MgSiO3 (R3c), +3% uniaxial strain along [0001] by MACE-MPA-0 (machine-learned potential) -> mean atomic volume 8.8 A^3/atom [expt.: unstrained MgSiO3 (Pbca): volume 10.41 Å³/atom (diffraction)]
Ga3InN3As (Amm2, orthorhombic) by r2SCAN+D3(BJ)-ATM -> mean atomic volume 14.8 A^3/atom